Simulation summary

| Crystal | Space group | expt. | Functional | Volume per atom [Å³ per atom] |
|---|---|---|---|---|
| orthorhombic iron ditelluride | - | volume 21.44 Å³/atom (diffraction) | vdW-DF-cx | 20.7 |
| Pb2NbO8Se2Cl | P21 | volume 16.40 Å³/atom (293 K, diffraction) | r2SCAN+D4 | 16.5 |
| antimony pentoxide | C2/c | volume 11.37 Å³/atom (diffraction) | PET-OMat (a learned potential that was trained on PBE), at its own relaxed structure and not DFT's | 12.1 |
| alpha-CsCl | Pm-3m | volume 35.04 Å³/atom (diffraction) | HSE | 36.4 |
| cyanospinel potassium tetracyanozincate | - | volume 22.41 Å³/atom (diffraction) | BLYP | 24.0 |
| B33 NiZr | - | volume 16.65 Å³/atom (diffraction) | r2SCANh | 16.4 |
| TmIn3 | Pm-3m | volume 23.72 Å³/atom (diffraction) | rVV10 | 25.2 |
| pentaniobium trisilicide | I4/mcm | volume 15.91 Å³/atom (diffraction) | r²SCAN | 16.1 |
| chalcocyanite (copper sulfate) | - | volume 11.36 Å³/atom (diffraction) | PBE+D3 | 11.6 |
| elpasolite cesium sodium bismuth chloride | - | volume 31.87 Å³/atom (298 K, diffraction) | revPBE+D3 | 32.9 |
| Ag2GeS3 | Cmc21 | volume 22.06 Å³/atom (diffraction) | GGA-PBEsol | 21.6 |
| β-AgI | P63mc | volume 34.03 Å³/atom (diffraction) | B3LYP | 38.8 |
| lead fluorobromide | P4/nmm | volume 22.10 Å³/atom (diffraction) | LAK | 23.6 |
| Lu5Ge3 | P63/mcm | - | GGA-PBEsol | 22.1 |
| MgEu9B20O41S2 | P63/m | - | r2SCAN+D3 | 10.1 |
| Al20V2La | Fd-3m | volume 16.99 Å³/atom (diffraction) | vdW-DF-cx | 16.7 |